DFT results

Q: What does PBE give for monoclinic PdAg2Cu3Sn2 (Pm)?
A: The energy of formation is -0.05 eV/atom.

Q: What does PW91 give for hexagonal NbW2C3 (P6_3/mmc)?
A: The energy of formation is -0.13 eV/atom.

Q: What does revPBE give for Nb (Im-3m)?
A: The bulk modulus is 169 GPa.
In the lab, Nb (Im-3m) shows a bulk modulus of 168 GPa (bcc, 293 K, adiabatic).

Task: estimate the revPBE result for gahnite (ZnAl2O4) (-3% biaxial strain parallel to (001)).
Answer: volume 9.6 Å³/atom
In the lab, unstrained ZnAl2O4 (Fd-3m) shows a volume of 9.44 Å³/atom (diffraction).

Task: estimate the LDA result for rhombohedral Hg2AsCl (R3m).
Answer: volume 27.9 Å³/atom

Q: What does PBEsol give for tetragonal Ru2Si3 (P-4c2) (+1.5% biaxial strain parallel to (001))?
A: The strain normal to the (001) plane is -1.209 %.

Task: estimate the GW (G0W0 from PBE) result for tetragonal HfTiO4 (P-42_1m) (+1% uniaxial strain parallel to [100]).
Answer: computed band gap 3.81 eV
In experiments on HfTiO4 (orthorhombic, Pbcn), the optical gap is 3.42 eV (film, annealed, indirect allowed transition, XPS Hf:Ti 0.38:0.62, optical absorption).

Q: What does LDA give for tetragonal Li6O2ClBr (P4/mmm) (remark: without LO-TO splitting)?
A: The top optical phonon is 598 cm-1.